Computed values

Crystal	Space group	Theory	B_0 [GPa]	lab value
LaAuSb2	I4/mmm	r2SCAN+rVV10	75	-
monoclinic V(BF₄)₂	C2/c, #15	r2SCAN+U	14	-
triclinic GaPSe₂S₂	P1, #1	r2SCAN+rVV10	28	-
tetragonal La₂Co₃IrP₄	P4̄m2, #115	DFT (r2SCAN)	152	-
rhombohedral Ba₂PI	R3̄m, #166	r2SCAN+rVV10	30	-
MnPSe4	C2/m	r2SCAN+rVV10	39	-
orthorhombic Ti₂Nb₃B₆	Cmmm, #65	DFT (r2SCAN)	259	-
rhombohedral Nb₂V₃Cr	R3̄m, #166	DFT (r2SCAN)	208	-
MnN	P-1	DFT (r2SCAN)	104	MnN (I4/mmm): bulk modulus 173 GPa (powder, X-ray diffraction in a diamond anvil cell)
Y3MgRuIr2Zn2	Amm2	DFT (r2SCAN)	109	-
tetragonal SrAg₄In₈	I4/mmm, #139	DFT (r2SCAN)	58	-
Zr2Mn3Ni4	C2/m	DFT (r2SCAN)	136	-